First-principles data

Task: estimate the HSE06 result for RbBrCl$_{2}$ (space group R$\bar{3}$m) (lattice parameters set to CsBrCl$_{2}$ values).
Answer: calculated energy gap 3.83 eV

Q: What does PBEsol+D3(BJ) give for AgSn$_{2}$ (space group Fm$\bar{3}$m) (+1.6% biaxial strain parallel to (111))?
A: The lowest zone-centre optic mode frequency (negative when imaginary) is 105.7 cm⁻¹.

Q: What does HSE06 give for Cd$_{2}$ScGe (space group P4/mmm)?
A: The second-order elastic constant C$_{33}$ is 87.49 GPa, the second-order elastic constant C$_{44}$ is 31.71 GPa, the ν$_{H}$ is 0.295, the polycrystalline longitudinal sound velocity is 4.073 km/s, the speed of sound (shear waves, polycrystal) is 2.196 km/s and the Debye temperature from elastic wave velocities is 267.9 K.

In experiments on ZnTe (P63mc), the band gap is 2.3 eV (nanostructure, micro-photoluminescence of single nanowires at room temperature).
Task: estimate the HSEsol result for wurtzite ZnTe (space group P63mc).
Answer: calculated minimum vertical band gap 2.123 eV

Q: What does MACE-MPA-0 (machine-learned potential) give for MgZr2Rh (space group P4mm) (at 1.5 GPa)?
A: The lowest zone-centre optic mode frequency (negative when imaginary) is 112.1 cm⁻¹.

Q: What does HISS give for ordered In$_{0.25}$Al$_{0.75}$As (space group Pmm2)?
A: The cell volume per atom is 23.8 A^3/atom.

Task: estimate the HSE06 result for Y2Zn6Ga (space group P-3m1).
Answer: calculated energy gap 0.00 eV

Q: What does HSE06 give for HfTa$_{2}$WC$_{4}$ (space group Pmm2)?
A: The calculated energy gap is 0.00 eV.

Q: What does r²SCAN+D4 give for Mg$_{2}$ZnO$_{3}$ (space group Cc) (-2.4% biaxial strain parallel to (001))?
A: The direction-averaged optical dielectric constant is 3.204 and the n$_{∞}$ (orientational average) is 1.790.

As measured, unstrained AlP (F-43m) has a thermal conductivity of 0.9 W/(cm K) (300 K).
Task: estimate the PET-OMAD-S (machine-learned potential) result for zinc-blende AlP (space group F-43m) (+1% uniaxial strain along [110]).
Answer: direction-averaged lattice contribution to the thermal conductivity at 300 K 86.45 W/m-K and average lattice thermal conductivity of the isotopically pure crystal at 300 K 86.45 W/m-K

Q: What does SevenNet-0 (machine-learned potential) give for Ta$_{3}$Fe$_{3}$Ni$_{3}$AlGa$_{2}$ (space group Imm2)?
A: The cell volume per atom is 13.2 A^3/atom.

Task: estimate the r2SCAN result for Au$_{3}$InAl$_{2}$ (space group P4/mmm).
Answer: crystal density 11.69 g/cm3, average nearest-neighbor distance 2.754 angstrom, a 3.051 angstrom, c-axis length 11.60 angstrom and average distance from the Au site to the atoms in its nearest-neighbour shell 2.995 angstrom

Task: estimate the r2SCAN result for Ca$_{2}$Sn$_{3}$ (space group Immm).
Answer: N(E) within ~0.2 eV of E$_{F}$ 0.496 states/eV per atom, unscreened plasma energy averaged over polarisation directions 5.749 eV and direction-averaged ρλ 14.57 10⁻¹⁶ Ω m²

Q: What does r2SCAN give for K$_{3}$Ta$_{2}$BiO$_{9}$ (space group P$\bar{3}$m1) (+1.5% biaxial strain parallel to (0001))?
A: The calculated energy gap is 1.69 eV.

Task: estimate the GAM result for ordered Ta$_{0.25}$Nb$_{0.75}$CoSi (space group P$\bar{4}$3m).
Answer: cell volume per atom 14.4 A^3/atom

Q: What does HSE12 give for Rb2TeF4Br2 (space group I4/mmm)?
A: The calculated energy gap is 3.44 eV.

Task: estimate the HSE06 result for Ir$_{2}$ZnGa (space group P4/mmm).
Answer: lowest zone-centre optic mode frequency (negative when imaginary) 103.5 cm⁻¹

Q: What does PET-OMat-S (machine-learned potential) give for CrMn2Ni (space group P4/mmm)?
A: The lowest zone-centre optic mode frequency (negative when imaginary) is 164.5 cm⁻¹.

Q: What does PBEsol+D3(BJ) give for ordered ZnS$_{0.8}$Se$_{0.2}$ (space group R3m)?
A: The cell volume per atom is 19.8 A^3/atom.

When unstrained ZnAl2Se4 (I-4) is measured, the band gap is 3.52 eV (13 K, optical energy gap).
Q: What does MN15-L give for zinc aluminum selenide (space group I$\bar{4}$2m) (+2% biaxial strain parallel to (110))?
A: The calculated energy gap is 2.67 eV.

Q: What does rVV10 give for Sn$_{2}$Cd$_{3}$SeTe$_{4}$ (space group R$\bar{3}$m) (lattice parameters set to Sn$_{2}$Ge$_{3}$SeTe$_{4}$ values) (remark: doubtful)?
A: The N(E) within ~0.2 eV of E$_{F}$ is 0.261 states/eV per atom.

Q: What does PET-MAD-S 1.6 (machine-learned potential) give for disilicon carbide (space group I$\bar{4}$m2)?
A: The cell volume per atom is 12.8 A^3/atom.

Task: estimate the TPSSh result for SnGeSe4 (space group C2/m).
Answer: calculated energy gap 0.69 eV

Task: estimate the PBEsol result for Cs$_{2}$K$_{2}$OAt$_{2}$ (space group I4/mmm) (remark: doubtful: two programs disagree under PBEsol).
Answer: ν$_{H}$ 0.332